Computed values

* tetragonal BiOI (space group No. 129): r2SCAN+rVV10 mean atomic volume 24.6 Å3/atom; vs expt.: volume = 24.34 Å³/atom (295 K, diffraction)
* ordered Mg0.2Zn0.8S0.8Se0.2 (space group No. 160): PBEsol+D3 mean atomic volume 20.3 Å3/atom